How well do first-principles methods describe CeCoSiH (P4/nmm)?

Lattice constant a: experiment: 3.955 Å | calculated: DFT-r2SCAN 3.88 Å
Lattice constant c: experiment: 7.861 Å | calculated: DFT-r2SCAN 7.551 Å